Calculated properties

Q: What does HSE give for cubic RuSe2 (Pa-3, No. 205)?
A: The theoretical smallest direct gap is 1.419 eV.

Q: What does HSE give for cubic Cs2InBiBr6 (Fm-3m, No. 225) (+2% biaxial strain in the (001) plane)?
A: The theoretical smallest direct gap is 1.579 eV, the hole mass (harmonic mean over directions) is 0.135 m_e, the energy relative to the unstrained cell is 3.545 meV/atom and the mean in-plane stress, positive in tension is 0.627 GPa.

Q: What does HSE give for trigonal Y3Cu3SeS5 (P31m, No. 157)?
A: The theoretical smallest direct gap is 2.980 eV and the hole mass (harmonic mean over directions) is 1.243 m_e.

Task: estimate the HSE06+D3(BJ) result for orthorhombic CuO2F (C222_1, No. 20) (-3% biaxial strain in the (001) plane, other dimensions held) (remark: doubtful).
Answer: theoretical smallest direct gap 0.883 eV

Task: estimate the M06-HF result for rhombohedral Pb2Zn3S5 (R3m, No. 160).
Answer: theoretical smallest direct gap 6.431 eV

Task: estimate the HSE06+D3(BJ) result for orthorhombic C2N2Se2 (P2_12_12_1, No. 19).
Answer: theoretical smallest direct gap 3.423 eV

Q: What does optB88-vdW give for orthorhombic GaAl3P2As2 (Cmm2, No. 35)?
A: The theoretical smallest direct gap is 1.358 eV.

As measured, unstrained MgMoO4 (C2/m) has a band gap of 4.97 eV (single crystal, optical absorption edge).
Task: estimate the PBEsol0 result for β-MgMoO4 (-2.25% biaxial strain in the (001) plane).
Answer: theoretical smallest direct gap 6.027 eV

Q: What does HSE give for monoclinic La3AgO6 (P2/m, No. 10)?
A: The theoretical smallest direct gap is 2.527 eV.

Q: What does evGW@r²SCAN give for rhombohedral NaNCO (R3m, No. 160)?
A: The theoretical smallest direct gap is 9.023 eV.

In experiments on SnO2 (P42/mnm), the band gap is 3.7 eV (n-type).
Q: What does GLLB-SC give for rutile SnO2 (P42/mnm) (-1.5% biaxial strain in the (100) plane)?
A: The theoretical smallest direct gap is 3.439 eV.

Task: estimate the GW (G0W0@PBE) result for SnGe3O8 (C2/m) (+1% uniaxial strain along [100]).
Answer: theoretical smallest direct gap 3.141 eV

Q: What does evGW0@r²SCAN give for monoclinic Cd2Zn2Se3Te (C2, No. 5) (+1% biaxial strain in the (001) plane)?
A: The theoretical smallest direct gap is 1.736 eV.

Q: What does MS1 give for monoclinic Ga2Y3N5 (C2/m, No. 12)?
A: The theoretical smallest direct gap is 2.166 eV.

Q: What does r²SCAN0 give for trigonal PbAs2O6 (P-31m, No. 162)?
A: The theoretical smallest direct gap is 5.335 eV.

Q: What does HSE12 give for tetragonal HgMg4S5 (I-4, No. 82) (+4.5% uniaxial strain along [110], other dimensions held)?
A: The theoretical smallest direct gap is 3.501 eV.

Q: What does HISS give for monoclinic C6H10S2 (P2_1/c, No. 14) (+1.5% biaxial strain in the (001) plane)?
A: The theoretical smallest direct gap is 5.378 eV and the hole mass (harmonic mean over directions) is 1.572 m_e.

Q: What does GGA-PBEsol give for monoclinic Al5N3As2 (C2, No. 5)?
A: The theoretical smallest direct gap is 1.064 eV.

Q: What does mTASK give for rhombohedral BaLaNO (R3m, No. 160) (-1.6% biaxial strain in the (0001) plane)?
A: The theoretical smallest direct gap is 2.072 eV.

Task: estimate the DFT-LDA result for monoclinic TiPt2S5Se (Cm, No. 8) (+1.5% uniaxial strain along [100], other dimensions held).
Answer: theoretical smallest direct gap 0.627 eV

Task: estimate the mBJ result for Sr3Nb2O8 (R-3m).
Answer: theoretical smallest direct gap 5.707 eV

Q: What does TPSSh give for ilmenite-type CaSnO3 (-1.5% biaxial strain in the (0001) plane)?
A: The theoretical smallest direct gap is 4.729 eV.

Task: estimate the OFR2 result for trigonal S (P3_221, No. 154) (at 0.5 GPa).
Answer: theoretical smallest direct gap 2.473 eV

Task: estimate the rev-vdW-DF2 result for Zr2Sn3Se10 (C2/m) (remark: doubtful: the gap is so narrow that the bands may be crossed or inverted).
Answer: theoretical smallest direct gap 0.294 eV

Q: What does HSE give for monoclinic Mg3CrN4 (C2/m, No. 12)?
A: The theoretical smallest direct gap is 2.569 eV.

Q: What does HSE06+D3 give for monoclinic TiPt2SSe5 (Cm, No. 8) (on the lattice of HfPt2SSe5)?
A: The theoretical smallest direct gap is 1.211 eV.

Task: estimate the GGA-PBEsol result for monoclinic Ag2CO3 (-1.5% uniaxial strain along [100]).
Answer: theoretical smallest direct gap 1.168 eV

Q: What does optB86b-vdW give for tetragonal ZrTiGe2O8 (I-4, No. 82) (+2.4% biaxial strain in the (001) plane)?
A: The theoretical smallest direct gap is 2.424 eV.

Q: What does GGA-PBEsol give for monoclinic BaSb3 (P2_1/c, No. 14)?
A: The theoretical smallest direct gap is 0.438 eV.

Task: estimate the mBEEF result for tetragonal Ca2TiO4 (P4_122, No. 91) (+0.5% uniaxial strain along [001]).
Answer: theoretical smallest direct gap 3.806 eV

Q: What does PBE0 give for rhombohedral Sn4S6SeTe (R3m, No. 160)?
A: The theoretical smallest direct gap is 1.766 eV.

Task: estimate the mBEEF result for monoclinic Te2SeSO8 (Cm, No. 8).
Answer: theoretical smallest direct gap 3.573 eV